In experiments on As (R-3m), the volume is 21.52 Å³/atom (299 K, diffraction). SCAN+rVV10 gives As in Pm-3m a V/N of 19.4 A^3/atom.

DFT (r2SCAN) predicts that Rb<sub>3</sub>KMg<sub>2</sub>Pb<sub>2</sub> in Pm has a V/N of 43.2 A^3/atom.